DFT (LDA) gives MgScPtCu (F-43m, #216) a V/N of 15.6 A^3/atom.
DFT-PBEsol predicts that Ge3SnO8 (Cmmm, #65) has a V/N of 10.1 A^3/atom.
PET-OMat-S (machine-learned potential) gives Na2TiCl6 (P-3m1) (remark: doubtful: it relaxed to a cell whose proportions differ from the given one's by over 8%) a V/N of 30.3 A^3/atom.
r²SCAN+D3(BJ) predicts that Ga3AlNAs3 (Pm, #6) (biaxially strained by +1% in the (001) plane) has a V/N of 19.2 A^3/atom.
DFT (r2SCAN) gives PtAuGa (P63/mmc, #194) a V/N of 15.8 A^3/atom.
OFR2 predicts that iron palladium (FePd) (I41/amd, #141) (biaxially strained by -0.5% in the (001) plane) has a V/N of 13.3 A^3/atom.
MS-PBEl predicts that GaAl2N3 (P-3m1) (at 8 GPa) has a V/N of 8.5 A^3/atom.
DFT-PBEsol predicts that Ta2Al3Pb (Fmmm, #69) has a V/N of 21.9 A^3/atom.
DFT-PBEsol predicts that Zn2Ga2O5 (R3m, #160) has a V/N of 11.0 A^3/atom.
PET-OMAD-S+D3(BJ) (machine-learned potential) predicts that K3OI (P4/mmm, #123) has a V/N of 27.3 A^3/atom. As measured, K3OI (Pm-3m) has a volume of 29.49 Å³/atom (diffraction).
vdW-DF-cx gives HfZrSn2As2 (P4mm, #99) a V/N of 21.2 A^3/atom.
SG4 gives TlAl3P4 (P3m1, #156) a V/N of 21.7 A^3/atom.